Calculated properties

formula & space group & case & measured & method & result \\
\hline
δ-Al3Pd2 & P-3m1, trigonal & - & a = 4.21, c = 5.15 Å, density = 6.132 g/cm³ (X-ray) & r2SCAN meta-GGA & lattice constant a 4.211 Å; unit cell dimension c 5.176 Å; density ρ 6.138 g cm⁻³; mean nearest-neighbour (NN) spacing 2.536 Å; shortest Al nearest-neighbour distance 2.529 Å; maximum first-shell bond length around aluminum 3.045 Å \\
CuNiMg & Imma, orthorhombic & - & - & r2SCAN meta-GGA & lattice constant a 4.818 Å; unit cell dimension b 4.890 Å; unit cell dimension c 6.818 Å; density ρ 6.060 g cm⁻³; mean nearest-neighbour (NN) spacing 2.548 Å \\
FeVSb & P63/mmc, hexagonal & - & - & GGA-PBEsol & lattice constant a 4.337 Å; unit cell dimension c 5.197 Å; density ρ 8.965 g cm⁻³; mean nearest-neighbour (NN) spacing 2.536 Å \\
YGa & Cmcm & - & a = 4.302, b = 10.86, c = 4.073 Å (diffraction, on the paper's own axes) & r2SCAN meta-GGA & lattice constant a 4.342 Å; unit cell dimension b 10.84 Å; unit cell dimension c 4.065 Å; density ρ 5.508 g cm⁻³; mean nearest-neighbour (NN) spacing 2.827 Å; average distance between Ga and its 2 nearest neighbours 2.603 Å \\
WTa5 & P-3m1, trigonal & at 16 GPa & - & r2SCAN meta-GGA & lattice constant a 4.537 Å; unit cell dimension c 5.554 Å; density ρ 18.25 g cm⁻³; mean nearest-neighbour (NN) spacing 2.767 Å; shortest Ta nearest-neighbour distance 2.766 Å; maximum first-shell bond length around tantalum 3.230 Å \\
Mo2GeSi3 & Amm2, orthorhombic & - & - & r2SCAN meta-GGA & lattice constant a 4.571 Å; unit cell dimension b 4.572 Å; unit cell dimension c 7.910 Å; density ρ 7.008 g cm⁻³; mean nearest-neighbour (NN) spacing 2.598 Å \\
Ag2CdGeSe3Te & Cm & +1.6% biaxial strain in the (010) plane & - & r2SCAN meta-GGA & lattice constant a 8.712 Å; unit cell dimension b 8.285 Å; unit cell dimension c 7.567 Å; density ρ 5.630 g cm⁻³; mean nearest-neighbour (NN) spacing 2.526 Å; shortest Te nearest-neighbour distance 2.616 Å \\
Sc2Te3 & P21/m & - & Sc2Te3 (phase not stated): density = 5.29 g/cm³ & r2SCAN meta-GGA & lattice constant a 7.264 Å; unit cell dimension b 4.142 Å; unit cell dimension c 10.46 Å; density ρ 5.119 g cm⁻³; mean nearest-neighbour (NN) spacing 2.882 Å; interaxial angle β in the conventional cell 103.0 degrees \\
chalcopyrite silver aluminum telluride & - & +0.8% uniaxial strain along [110] & unstrained AgAlTe2 (chalcopyrite, I-42d): a = 6.309, c = 11.85 Å (298 K) & r2SCAN meta-GGA & lattice constant a 6.401 Å; unit cell dimension c 12.03 Å; density ρ 5.256 g cm⁻³; mean nearest-neighbour (NN) spacing 2.676 Å; shortest Te nearest-neighbour distance 2.634 Å; maximum first-shell bond length around tellurium 2.806 Å \\
Be2PN3 & Cmc21, orthorhombic & - & a = 8.461, b = 4.878, c = 4.569 Å (powder X-ray diffraction, on the paper's own axes) & r2SCAN meta-GGA & lattice constant a 8.428 Å; unit cell dimension b 4.873 Å; unit cell dimension c 4.564 Å; density ρ 3.225 g cm⁻³; mean nearest-neighbour (NN) spacing 1.660 Å; shortest P nearest-neighbour distance 1.607 Å \\
MnFeInGa & Pmmm & -1% biaxial strain in the (010) plane & - & r2SCAN meta-GGA & lattice constant a 3.864 Å; unit cell dimension b 3.921 Å; unit cell dimension c 4.051 Å; density ρ 7.989 g cm⁻³; mean nearest-neighbour (NN) spacing 2.753 Å; shortest In nearest-neighbour distance 2.753 Å \\
Zn4BeS5 & I-4m2, tetragonal & +1.2% biaxial strain in the (001) plane & - & r2SCAN meta-GGA & lattice constant a 3.771 Å; unit cell dimension c 26.27 Å; density ρ 3.830 g cm⁻³; mean nearest-neighbour (NN) spacing 2.284 Å; shortest Be nearest-neighbour distance 2.185 Å; maximum first-shell bond length around beryllium 2.185 Å \\
B19 RhMo & - & +1.2% uniaxial strain along [010] & - & GGA-PBEsol & lattice constant a 4.370 Å; unit cell dimension b 2.754 Å; unit cell dimension c 4.767 Å; density ρ 11.51 g cm⁻³; mean nearest-neighbour (NN) spacing 2.685 Å; shortest Rh nearest-neighbour distance 2.685 Å \\
MnP-type nickel monosilicide & Pnma, orthorhombic & - & a = 5.175, b = 3.332, c = 5.609 Å (diffraction, on the paper's own axes), density = 5.92 g/cm³ & r2SCAN meta-GGA & lattice constant a 5.091 Å; unit cell dimension b 3.361 Å; unit cell dimension c 5.562 Å; density ρ 6.056 g cm⁻³; mean nearest-neighbour (NN) spacing 2.263 Å \\
Ti3Ru & Immm & - & - & r2SCAN meta-GGA & lattice constant a 3.100 Å; unit cell dimension b 4.484 Å; unit cell dimension c 9.023 Å; density ρ 6.480 g cm⁻³; mean nearest-neighbour (NN) spacing 2.613 Å; shortest Ti nearest-neighbour distance 2.575 Å \\
Al2GaInO6 & R-3, rhombohedral & -0.5% uniaxial strain along [0001] & - & r2SCAN meta-GGA & lattice constant a 5.085 Å; unit cell dimension c 14.02 Å; density ρ 5.309 g cm⁻³; mean nearest-neighbour (NN) spacing 1.898 Å; shortest Al nearest-neighbour distance 1.855 Å; maximum first-shell bond length around aluminum 2.039 Å \\